* C22H12N2 (P21/c): r2SCAN+rVV10 shifted to the HSE06 gap RI at 589 nm (vibration direction 25° from a) 1.58, n(589 nm) at 48° from c 2.61, refractive index at 589 nm for light polarized along b 3.02
* Zr₄AuC₂As (P6̄m2, no. 187): r2SCAN average Bader volume per Zr atom 13.2 Å3, average Bader volume per Au atom 27.1 Å3, average Bader volume per C atom 15.4 Å3, average Bader volume per As atom 23.4 Å3
* Zn₃(HPO₄)(SeO₃)₂·H₂O (P1̄, no. 2): r2SCAN hole effective mass at 8° from [11̄1̄] 1.4 m_e, hole effective mass at 22° from [111̄] 2.9 m_e, hole effective mass at 13° from [11̄1] 15 m_e
* V₄IrGaC₂ (P6̄m2, no. 187): r2SCAN EFG Vzz (Ga) -13.0 ×10²¹ V/m², EFG asymmetry parameter η at the Ga site 0.00, Ga quadrupolar coupling constant CQ (absolute value) 53.8 MHz, highest pure quadrupole resonance frequency of gallium 26.9 MHz, EFG Vzz (C) 0.09 ×10²¹ V/m², EFG asymmetry parameter η at the C site 0.00
* Zr₆AgIn (Pm3̄, no. 200): r2SCAN bulk modulus B0 103 GPa
* CaCoGa₃ (I4mm, no. 107): r2SCAN ħω_p 3.53 eV, Fermi velocity vF (rms) 3.84 ×10⁵ m/s, product of resistivity and mean free path 16.5 ×10⁻¹⁶ Ω m², plasma frequency along the direction where it is lowest 3.03 eV, maximum plasma frequency 3.75 eV, figure of merit ρλ along the optimal transport axis 14.6 ×10⁻¹⁶ Ω m²
* SrZrAs₂ (R3m, no. 160): r2SCAN+rVV10 spectral width of the indefinite-permittivity range 0.10 eV, mean imaginary dielectric constant ε₂ due to interband transitions at wavelengths of 800 to 2500 nm 14
* RbLaMo2O8 (P4/nnc): r2SCAN La quadrupolar coupling constant CQ (absolute value) 37.7 MHz, highest pure quadrupole resonance frequency of lanthanum 8.09 MHz, EFG Vzz (Mo) -4.86 ×10²¹ V/m², EFG asymmetry parameter η at the Mo site 0.00, Mo quadrupolar coupling constant CQ (absolute value) 2.58 MHz, highest pure quadrupole resonance frequency of molybdenum 0.775 MHz
* Ga₃Sn (Fm3̄m, no. 225): r2SCAN average Bader volume per Ga atom 19.5 Å3, average Bader volume per Sn atom 24.2 Å3
* MnH₁₀C₈O₁₂ (P1̄, no. 2): r2SCAN+U+rVV10 fully spin-polarised energy range at the top of the valence band 0.35 eV, opposite-spin conduction band edge above the CBM 0.00 eV
* RhPd₅ (P4/mmm, no. 123): r2SCAN EFG Vzz (Rh) -2.09 ×10²¹ V/m², EFG asymmetry parameter η at the Rh site 0.00
* HfCoNiZn (F4̄3m, no. 216): r2SCAN density of states at the Fermi level with spin-orbit coupling 0.37 per eV per atom, spin-orbit-corrected cohesive energy E_coh 4.53 eV/atom
* cubic CsK₂Sb: GW (G0W0@r2SCAN) theoretical smallest direct band-gap energy Eg,dir 2.23 eV, QP renormalization factor Z_VBM 0.75, Z_CBM 0.79, theoretical energy gap including spin-orbit interaction 2.07 eV, theoretical minimum vertical band gap in the presence of SOC 2.07 eV; vs expt.: band gap 1.0 eV (cubic, AlCu2Mn type, p-type), band gap 1.0 eV
* Y₃(BO₃)S₃ (P1̄, no. 2): r2SCAN E_f -2.9 eV/atom
* In2PaCl6 (P21/c): r2SCAN+rVV10 mean Bader effective charge QB of In 0.82 e, mean Bader effective charge QB of Pa 2.47 e, mean Bader effective charge QB of Cl -0.68 e
* V₆O₁₃ (C2/m, no. 12): r2SCAN+U E_f -2.4 eV/atom; vs expt.: formation enthalpy -1062 kcal/mol (298 K)
* Ca3Pt2Ge4 (C2/m): r2SCAN average Bader volume per Ca atom 13.8 Å3, average Bader volume per Pt atom 27.4 Å3, average Bader volume per Ge atom 23.5 Å3
* Ba₂Mg₆Al (C2/m, no. 12): r2SCAN mean Bader effective charge QB of Ba 1.02 e, mean Bader effective charge QB of Mg 0.05 e, mean Bader effective charge QB of Al -2.31 e
* Pb2(AsF6)(HF2)F2 (P-1): r2SCAN+rVV10 nearest-neighbour H–F distance 1.14 Å, nearest-neighbour As–F distance 1.73 Å, nearest-neighbour Pb–F distance 2.32 Å
* Cr4AlSi (P4/mmm): r2SCAN magnetic moment 0.1 μ_B/atom
* V₆SnGe (Amm2, no. 38): r2SCAN volume 14 Å3/atom
* SrY2Al9 (R-3m): r2SCAN bulk modulus B0 74 GPa
* LaPtZn₂Ge (Imm2, no. 44): r2SCAN number of electrons in occupied 5d states per La atom 2.4, La 5d-band center vs. EF (occupied states) -2.31 eV, number of electrons in occupied 4f states per La atom 0.2, La 4f-band center vs. EF (occupied states) -1.83 eV, number of electrons in occupied 5d states per Pt atom 9.1, Pt 5d-band center vs. EF (occupied states) -3.17 eV
* C11H8BrN3O (P-1): r2SCAN+rVV10 EFG Vzz (O) -15.7 ×10²¹ V/m², EFG asymmetry parameter η at the O site 0.13, O quadrupolar coupling constant CQ (absolute value) 9.73 MHz, highest pure quadrupole resonance frequency of oxygen 2.91 MHz, EFG Vzz (Br) 73.5 ×10²¹ V/m², EFG asymmetry parameter η at the Br site 0.07
* CdAlIO₆ (P3̄1c, no. 163): r2SCAN average Bader volume per Cd atom 14.4 Å3, average Bader volume per Al atom 3.2 Å3, average Bader volume per I atom 8.4 Å3, average Bader volume per O atom 13.3 Å3
* La₃LuBeS₇ (P6₃, no. 173): r2SCAN shifted to the HSE06 gap theoretical blueshift of the absorption onset from the bandgap 0.14 eV, photon energy at which the direct absorption coefficient reaches 10 μm⁻¹ 3.57 eV, direct absorption coefficient at 589 nm 0.00 per μm, η_max of an ideal 0.5 μm thick solar cell (direct transitions only) 11.5 %
* K₂CuFe(CN)₆ (C2/m, no. 12): r2SCAN volume 16 Å3/atom; vs expt.: K2CuFe(CN)6 (P-1): volume 15.84 Å³/atom (diffraction)
* Ru₂PdGa₃ (Cmmm, no. 65): r2SCAN CIE 1976 lightness 76, CIE a* 1, yellowness (b*) 2, CIELAB chroma C* 2
* Cu₂InF₈ (I422, no. 97): r2SCAN ħω_p 1.07 eV, Fermi velocity vF (rms) 1.14 ×10⁵ m/s, product of resistivity and mean free path 52.8 ×10⁻¹⁶ Ω m², plasma frequency along the direction where it is lowest 0.90 eV, maximum plasma frequency 1.34 eV, figure of merit ρλ along the optimal transport axis 36.7 ×10⁻¹⁶ Ω m²
* Hf₂Ru₃Al (P4/mmm, no. 123): r2SCAN bulk modulus B0 212 GPa
* Y3ZnAl2 (P4/mmm): r2SCAN E_f -0.4 eV/atom
* SrZrPd₂Sb₂ (P3̄m1, no. 164): r2SCAN volume 24 Å3/atom